First-principles data

We ran AM05 on NbIrCo (space group P63/mmc) and found that its cell volume per atom is 13.7 Å³ per atom.
We ran vdW-DF2 on LaV2O6 (space group C2/m, No. 12) ((010)-plane biaxial strain: +3%) and found that its cell volume per atom is 17.0 Å³ per atom.
When ordered AlTeBr0.25Cl0.25I0.5 (space group P1, No. 1) is calculated with r²SCAN+D3(BJ), the cell volume per atom is 35.3 Å³ per atom.
We ran DFT-r2SCAN on LaY2RhPd2Al3 (space group Amm2, No. 38) (+3% [001] uniaxial strain) and found that its cell volume per atom is 20.5 Å³ per atom.
We ran HSE06+D3(BJ) on C16H10ZnN4O2 (space group P-1, No. 2) (remark: doubtful: the cell isn't fully relaxed) and found that its cell volume per atom is 9.9 Å³ per atom.
We ran DFT-r2SCAN on ordered HgS0.8Te0.2 (space group I-4, No. 82) and found that its cell volume per atom is 27.8 Å³ per atom.
We ran DFT-PBEsol on ordered SnPbSe0.5Te1.5 (space group I4/mmm, No. 139) and found that its cell volume per atom is 31.2 Å³ per atom.
We ran DFT-r2SCAN on Sc6As3Sb2Bi (space group C2/m) and found that its cell volume per atom is 23.2 Å³ per atom.
When BaNb2O6 (space group Pmma) is calculated with DFT-PBEsol, the cell volume per atom is 14.0 Å³ per atom. When BaNb2O6 (P21/c) is measured, the volume is 13.86 Å³/atom (diffraction).
When cubic KOsO3 is calculated with LAK, the cell volume per atom is 12.1 Å³ per atom.
We ran PET-OMAD-S+D3(BJ) (machine-learned potential) on PdN2F14 (space group I4/m) (+4.5% biaxial strain in the (001) plane) and found that its cell volume per atom is 13.7 Å³ per atom.
When CsMg2Zn2Bi3 (space group R-3m, No. 166) is calculated with DFT-PBEsol, the cell volume per atom is 31.4 Å³ per atom.
We ran r²SCAN+D4 on CsMgP (space group P4/nmm, No. 129) and found that its cell volume per atom is 28.9 Å³ per atom.
When ordered Zn0.2Cd0.2Hg0.6S0.4Te0.6 (space group Pm, No. 6) ((001)-plane biaxial strain: -1%) is calculated with DFT-PBEsol, the cell volume per atom is 28.9 Å³ per atom.
When Fe2Cr3Se8 (space group R3m, No. 160) is calculated with DFT-PBEsol, the cell volume per atom is 19.6 Å³ per atom.
When MgSbTe2Cl (space group C2/m, No. 12) is calculated with PET-OMAD-S (machine-learned potential), the cell volume per atom is 30.0 Å³ per atom.
We ran DFT-PBEsol on Li2CdTe2 (space group P21/m, No. 11) (under 1.5 GPa) and found that its cell volume per atom is 24.4 Å³ per atom.
When HfSn4Se10 (space group P-3m1, No. 164) ((0001)-plane biaxial strain: -1.5%) is calculated with rev-vdW-DF2, the cell volume per atom is 25.6 Å³ per atom.
We ran DFT-HSE06 on Cr3W6Re2 (space group C2/m, No. 12) and found that its cell volume per atom is 14.5 Å³ per atom.
When orthorhombic tridymite (silica) (space group C2221, No. 20) is calculated with PBEsol+D3, the cell volume per atom is 13.0 Å³ per atom. As measured, SiO2 (C2221) has a volume of 15.08 Å³/atom (diffraction).
When Ca2N2S (space group C2/c) (at 2 GPa) is calculated with DFT-PBEsol, the cell volume per atom is 16.4 Å³ per atom.
We ran DFT-r2SCAN on GeC2P4 (space group Pn-3m, No. 224) and found that its cell volume per atom is 64.8 Å³ per atom.
We ran DFT-r2SCAN on Fe6GaGe (space group P-6m2, No. 187) and found that its cell volume per atom is 12.2 Å³ per atom.
We ran r²SCAN-L on MoCoSi (space group P4/nmm) and found that its cell volume per atom is 12.6 Å³ per atom.